We ran r²SCAN+D3(BJ) on TiZr$_2$SSe$_5$ in Cm, no. 8 (at p = 0.5 GPa) (remark: without LO-TO splitting) and found that its highest zone-center phonon frequency is 319 cm⁻¹.

When Al$_4$W$_3$Nb in Pm, no. 6 (with the lattice vectors of Ti$_3$NbAl$_4$) is calculated with GGA-PBEsol (remark: without LO-TO splitting), the highest zone-center phonon frequency is 375 cm⁻¹.

When HgAg$_2$GeS$_2$TeSe in P1, no. 1 (with the lattice vectors of Ag$_2$HgSnS$_2$TeSe) is calculated with GGA-PBEsol (remark: without LO-TO splitting), the highest zone-center phonon frequency is 318 cm⁻¹.

We ran MEAM (force field) on Ni$_5$Co in P4/mmm, no. 123 (remark: without LO-TO splitting) and found that its highest zone-center phonon frequency is 319 cm⁻¹.

We ran HSE on Pt$_5$Ag$_3$ in Amm2, no. 38 (remark: without LO-TO splitting) and found that its highest zone-center phonon frequency is 202 cm⁻¹.

We ran GGA-PBEsol on InAlPAs in R3m (remark: without LO-TO splitting) and found that its highest zone-center phonon frequency is 414 cm⁻¹.

We ran MACE-MPA-0 (machine-learned potential) on InAu$_2$PdSb in P3m1, no. 156 (remark: doubtful: it relaxed to a cell whose proportions differ from the given one's by over 8%; without LO-TO splitting) and found that its highest zone-center phonon frequency is 119 cm⁻¹.

We ran PET-OMAD-S (machine-learned potential) on Ti2SiGe in P2/m (remark: without LO-TO splitting) and found that its highest zone-center phonon frequency is 358 cm⁻¹.

We ran PET-OMat-S (machine-learned potential) on CdZn$_2$BeTe$_4$ in P-42m, no. 111 (remark: without LO-TO splitting) and found that its highest zone-center phonon frequency is 399 cm⁻¹.

When Ca2In2O5 in I-42m is calculated with r²SCAN+D4 (remark: without LO-TO splitting), the highest zone-center phonon frequency is 673 cm⁻¹.

We ran HSE on Al$_2$ZnCo$_3$ in P4/mmm, no. 123 (remark: without LO-TO splitting) and found that its highest zone-center phonon frequency is 424 cm⁻¹.

When La6Sb3Se2S in C2/m (-3% uniaxial strain along [010]) is calculated with GGA-PBEsol (remark: without LO-TO splitting), the highest zone-center phonon frequency is 206 cm⁻¹.

When Al$_4$Ru$_2$Ti$_3$Sc$_3$ in I4/mmm, no. 139 (+2.25% shear, axes [100] and [001]) is calculated with PET-MAD-S 1.6 (machine-learned potential) (remark: without LO-TO splitting), the highest zone-center phonon frequency is 343 cm⁻¹.

We ran r²SCAN on In$_2$BaTeSe$_3$ in C2, no. 5 (under biaxial strain of -1% in the (100) plane) (remark: without LO-TO splitting) and found that its highest zone-center phonon frequency is 231 cm⁻¹.

We ran r²SCAN on TlHF2 in R-3m (remark: without LO-TO splitting) and found that its highest zone-center phonon frequency is 1209 cm⁻¹.

When zinc-blende Si$_{0.5}$Ge$_{0.5}$ is calculated with r²SCAN (remark: without LO-TO splitting), the highest zone-center phonon frequency is 415 cm⁻¹. When Si0.5Ge0.5 (diamond-type random alloy, Fd-3m) is measured, the highest zone-centre phonon is 490 cm⁻¹ (film, 300 K, Raman scattering).